Simulation summary

orthorhombic Nb11Os (space group Immm), at 12 GPa / WC / DOS within ~0.4 eV of EF: 1.034 states/eV per atom
tetragonal InY3 (space group P4/mmm) / rMS-RPBEl / calculated energy band gap: 0.00 eV
ScAlN2 (space group R-3m), -2.4% uniaxial strain along [11-20], other dimensions held / DFT-r2SCAN / strain energy per atom: 9.366 meV/atom / axial stress under uniaxial loading (tensile positive): -12.63 GPa
tetragonal LaPb2 (space group I41/amd) / DFT-HSE06 (remark: without LO-TO splitting) / maximum zone-center phonon frequency (no LO-TO splitting): 130 cm-1
tetragonal Al5GaP6 (space group P-4m2), at 3 GPa / DFT-HSE06 / calculated energy band gap: 2.22 eV
trigonal S (space group P3221), -0.75% uniaxial strain along [0001] / HSE06+D3 / volume per atom: 26.7 Å³ per atom [measured: unstrained S (Fddd): volume 25.52 Å³/atom (diffraction)]
monoclinic ordered BeZnTe1.5S0.5 (space group Pm) / SG4 / hole effective mass (harmonic mean over directions): 0.392 m_0 / highest Gamma-point phonon wavenumber of the calculated cell: 539.4 cm-1 / energy of mixing ΔE_mix (reference states: BeZnTe2 and BeZnS2, both in space group Pmn21): 52.67 meV/atom
rhombohedral Ag2As3CuSr3 (space group R32), at 6 GPa / DFT (LDA) / DOS within ~0.2 eV of EF: 0.201 states/eV per atom
tetragonal Cd2RuTa3 (space group P4/mmm) / DFT-r2SCAN / ρ: 13.46 g/cm3 / nearest-neighbor distance averaged over all atoms: 2.806 angstrom / unit cell dimension a: 2.908 angstrom / c-axis length: 12.67 angstrom / average Ta-site bond length (first coordination sphere): 2.969 angstrom
Sc4PdAg3 (space group P4/mmm) / vdW-DF3-opt1 / volume per atom: 18.9 Å³ per atom
trigonal Al6AsNP4 (space group P3m1) / GFN1-xTB (tight binding) / shear modulus (VRH average): 33.41 GPa / VRH Young's modulus: 86.59 GPa / second-order elastic constant C11: 123.8 GPa / second-order elastic constant C12: 50.80 GPa / second-order elastic constant C13: 38.10 GPa / second-order elastic constant C33: 134.9 GPa
antiperovskite HLi3Te / MGGAC / calculated energy band gap: 4.01 eV
cubic AgGaY2 (space group Fm-3m) / N12 / volume per atom: 22.8 Å³ per atom
tetragonal Al4AuPt (space group P4/mmm) / optB88-vdW (remark: doubtful) / DOS within ~0.4 eV of EF: 0.398 states/eV per atom
orthorhombic Ba2NiSi3 (space group Pmm2) / DFT (LDA) / DOS within ~0.2 eV of EF: 0.640 states/eV per atom
orthorhombic BeS3Zn2 (space group Imm2) / PET-OMAD-S (machine-learned potential) (remark: without LO-TO splitting) / maximum zone-center phonon frequency (no LO-TO splitting): 548 cm-1
CaPtPb2O6 (space group Cmmm), at 2.5 GPa / PET-OMat-S (machine-learned potential) / lowest q = 0 optical phonon frequency ν_opt (minus sign if imaginary): 68.98 cm-1
tetragonal Br2CaClSbSr2 (space group P4/mmm) / PBEsol+D3 (remark: doubtful: the cell and its end members may not have kept one structure) / energy of mixing ΔE_mix (reference states: Sr2CaSbBr3 and Sr2CaSbCl3, both in space group P4/mmm): 0.327 meV/atom
Si3C (space group C2/m) / r2SCAN-L / DOS within ~0.2 eV of EF: 0.244 states/eV per atom
rhombohedral BeTe (space group R-3m) / HSE12 / calculated smallest valence-to-conduction band gap at the same k-point: 3.781 eV [measured: BeTe (F-43m): smallest direct gap 4.1 eV (298 K)]
tetragonal O2Si (space group I-42d) / HISS / calculated smallest valence-to-conduction band gap at the same k-point: 8.551 eV [measured: O2Si (P42/mnm): optical gap 8.75 eV (single crystal, 290 K, optical absorption threshold)]
trigonal Mg3STe2 (space group P-3m1) / DFT-PBEsol / Debye temperature from elastic constants: 333.4 K
cubic AlPtV6 (space group Pm-3) / optPBE-vdW / volume per atom: 13.9 Å³ per atom
monoclinic FIO2 (space group Cc) / HSE06+D3(BJ) (remark: doubtful: it relaxed to a cell whose proportions differ from the given one's by over 8%) / lowest q = 0 optical phonon frequency ν_opt (minus sign if imaginary): 86.10 cm-1